Calculated properties

According to DFT-PBEsol, MnCoB2 [I-4m2] has a total magnetic moment per atom of 0.4 μB/atom. Measurements on Co0.5Mn0.5B (alloy, Pnma) find a saturation moment per atom of 0.4245 μB (VSM).
At the DFT-PBEsol level, trigonal Zn2SeTe [No. 156] (external pressure of 4 GPa) shows a lowest q = 0 optical phonon frequency ν_opt (minus sign if imaginary) of 36.80 cm^-1.
At the DFT-PBEsol level, hexagonal PbGe3 [No. 187] shows a ΔE_f of 0.2 eV atom⁻¹.
At the DFT-r2SCAN level, orthorhombic Na4Mn2O5 [No. 70] shows a total magnetic moment per atom of 0.0 μB/atom.
At the DFT-r2SCAN level, hexagonal HfWN2 [No. 187] shows a ΔE_f of -0.9 eV atom⁻¹.
At the rSCAN level, rhombohedral SnGeCO [No. 160] shows a computed bandgap energy of 0.6 eV.
At the SCAN level, tetragonal SiTeH2 [No. 123] shows a ΔE_f of 0.3 eV atom⁻¹.
According to PET-OMat-S (machine-learned potential), monoclinic IrRh2Al3 [No. 12] (-3.6% equibiaxial strain in (001), other strain components zero) has a strain-induced change in total energy of 58.60 meV atom⁻¹ and a mean biaxial stress (tension positive) of -21.27 GPa.